DFT results

ZnO in F-43m by an optimally tuned hybrid with spin-orbit coupling => calculated band gap 3.02 eV [experiment: band gap = 3.27 eV (zinc blende)]
NiBe<sub>8</sub>Si<sub>7</sub>As<sub>12</sub>P<sub>4</sub> in P1 by r2SCAN => calculated band gap 0.00 eV
GaAlSb2 in R3m by G0W0 with spin-orbit coupling => calculated band gap 0.88 eV
NaSi<sub>2</sub>N<sub>3</sub> in Cmc2<sub>1</sub> by HSE06 => calculated band gap 5.78 eV
tritin tetroxide in P2<sub>1</sub>/c by HSE06 => calculated band gap 2.49 eV [experiment: Sn3O4 (P21/c): band gap = 2.46 eV (powder, nanostructure, UV-vis diffuse reflectance)]
Sc<sub>3</sub>InS<sub>6</sub> (scandium indium sulfide) in R3 by G0W0 with spin-orbit coupling => calculated band gap 2.73 eV
Hg<sub>2</sub>CdS<sub>3</sub> (mercury cadmium sulfide) in Cc by evGW0 => calculated band gap 0.92 eV
PbCu2HgTeS3 in Cm by r2SCAN => calculated band gap 0.00 eV